DFT results

Task: estimate the DFT (r2SCAN) result for monoclinic BaPtP₆ in C2/m (remark: doubtful).
Answer: mean atomic volume 22.8 A^3/atom

Task: estimate the PET-OMat-S (machine-learned potential) result for orthorhombic CoPtGa₈ in Cmmm (remark: without LO-TO splitting).
Answer: top zone-centre optical mode 239 cm^-1

Q: What does DFT-LDA give for rhombohedral Ca₂Au₃P in R3̄m (remark: doubtful: it includes the strain energy of another functional's geometry)?
A: The ΔE_f is -0.63 eV per atom.

Q: What does DFT (PBEsol) give for Sr3Mg2As4 in C2/m?
A: The mean atomic volume is 25.9 A^3/atom.

Task: estimate the LAK result for K4CdAs2 in R-3m.
Answer: directionally averaged hole effective mass (harmonic mean) 2.021 mₑ

Q: What does PET-OMat-S (machine-learned potential) give for Hf4MnCu in P4/mmm (+1% uniaxial strain along [100])?
A: The mean atomic volume is 18.3 A^3/atom.

Task: estimate the hybrid DFT (HSE06) result for tetragonal Nb₃TaRu₄ in P4/mmm.
Answer: calculated energy band gap 0.00 eV

Task: estimate the DFT (r2SCAN) result for trigonal SrCaAu₂Ga₂ in P3̄m1 (under uniaxial strain of -1% in the [0001] direction).
Answer: mean atomic volume 23.1 A^3/atom

Q: What does SOGGA give for orthorhombic LaCrC₂ in Amm2 (magnetic moments in a 120° spiral)?
A: The magnetic moment per atom is 0.00 μ_B/atom.

Task: estimate the DFT-LDA result for hexagonal Mg₄IrNiIn₂ in P6̄m2.
Answer: D(E) averaged from about 0.2 eV below to about 0.2 eV above E_F 0.528 states/eV per atom

Task: estimate the BLYP result for tetragonal Mo₂FePt₉ in P4/mmm (remark: doubtful).
Answer: calculated energy band gap 0.00 eV

Task: estimate the DFT (r2SCAN) result for orthorhombic Pb₂MgZnS₄ in Pmmm (in the Pb₂MgZnSe₄ lattice).
Answer: average nearest-neighbor distance 2.916 Å and S-site bond length averaged over the 6 nearest neighbours 2.929 Å

Task: estimate the DFT (PBEsol) result for monoclinic BaSF in C2/m.
Answer: G_Hill 23.36 GPa, VRH-averaged elastic modulus E 60.52 GPa, Poisson's ratio (Voigt–Reuss–Hill average) 0.295, longitudinal acoustic velocity (polycrystalline average) 4.108 km s⁻¹ and transverse wave speed c_T in a polycrystalline solid 2.214 km s⁻¹

Task: estimate the r²SCAN+D3(BJ) result for rhombohedral AgTi₄ in R3̄m (in the AgAl₄ lattice).
Answer: D(E) averaged from about 0.2 eV below to about 0.2 eV above E_F 1.147 states/eV per atom

Q: What does DFT (r2SCAN) give for trigonal Nb₃Co₂NiSi₃ in P3m1 (under uniaxial strain of -1% in the [0001] direction)?
A: The strain averaged over the two transverse directions is 0.327 %.

Q: What does r²SCANh give for C10H16N2O8Pd in P1 (at 1 GPa)?
A: The calculated energy band gap is 3.81 eV.

Q: What does PET-OMat-S (machine-learned potential) give for monoclinic CuAgHgSiSe₂Te₂ in C2 (remark: without LO-TO splitting)?
A: The top zone-centre optical mode is 350 cm^-1.

Task: estimate the HSE06@PBE result for rhombohedral Y₂O₃ in R3̄c.
Answer: calculated smallest direct gap 6.240 eV
Measurements on Y2O3 (bixbyite, Ia-3) find a band gap of 5.5 eV.

Task: estimate the DFT (r2SCAN) result for tetragonal Rb₂Al₂PbSn in P4mm (in the Rb₂In₂PbSn lattice).
Answer: average nearest-neighbor distance 3.200 Å and Al-site bond length averaged over the 12 nearest neighbours 3.424 Å

Task: estimate the hybrid DFT (HSE06) result for monoclinic InGa₃Al₄As₈ in C2 (at a pressure of 4.5 GPa).
Answer: calculated energy band gap 1.81 eV

Task: estimate the PBEsol+DMFT result for tetragonal RhCo₃Ni₂Ga₆ in I4/mmm ((110)-plane biaxial strain: +3%, cell clamped out of plane).
Answer: largest long-lived d-shell local moment in the paramagnetic state 0.428 μ_B, highest instantaneous on-site magnetic moment of the d electrons 1.444 μ_B and quasiparticle mass enhancement 1.594

Task: estimate the HSE12s result for SnPtSe4 in Imma.
Answer: calculated energy band gap 1.06 eV

Q: What does r²SCAN+rVV10 give for tetragonal Ta₂CoCu in I4/mmm?
A: The ΔE_f is 0.08 eV per atom.

Task: estimate the HSE06+D3(BJ) result for trigonal TaMo₃S₇Te in P3m1.
Answer: D(E) averaged from about 0.4 eV below to about 0.4 eV above E_F 0.170 states/eV per atom